{"compound": "rock-salt HfN", "space_group": "Fm-3m", "method": "r2SCAN", "remark": "without LO-TO splitting", "top zone-centre optical mode [1/cm]": 493}
{"compound": "wurtzite GaN", "space_group": "P63mc", "method": "PBE", "V/N [A^3/atom]": 12, "experimental value": "volume 11.52 Å³/atom (diffraction)"}
{"compound": "lutetium dihydride (LuH₂)", "space_group": "Fm3̄m", "system": "fixed LaH₂ cell", "method": "LDA", "density of states N(E) averaged over approximately EF ± 0.2 eV [states/eV per atom]": 0.259, "average band velocity magnitude at EF [10⁵ m/s]": 6.005}
{"compound": "Li2MoO4", "space_group": "Fd-3m", "method": "r2SCAN", "computed smallest valence-to-conduction band gap at the same k-point [eV]": 4.291}
{"compound": "HfPtSi", "space_group": "F4̄3m", "system": "-1.2% isotropic strain within the (001) plane", "method": "PBEsol", "incompressibility [GPa]": 182}
{"compound": "Heusler YCu2In", "space_group": "Fm-3m", "method": "PBEsol", "V/N [A^3/atom]": 17, "experimental value": "volume 17.98 Å³/atom (diffraction)"}
{"compound": "gallium monoarsenide (GaAs)", "system": "+2.4% uniaxial strain parallel to [110]", "method": "PBEsol", "computed VBM–CBM gap [eV]": 0.2, "experimental value": "unstrained GaAs (cubic, F-43m): band gap 1.4 eV (298 K)"}
{"compound": "metallic silver (Ag)", "system": "under biaxial strain of +1.5% in the (001) plane, other dimensions fixed", "method": "r2SCAN", "resistivity–mean free path product in the basal plane [10⁻¹⁶ Ω m²]": 8.630, "c-axis resistivity scaling figure of merit (ρ0λ) [10⁻¹⁶ Ω m²]": 8.631, "strain energy per atom [meV per atom]": 4.842, "average of the two in-plane principal stresses (tension taken as positive) [GPa]": 2.953}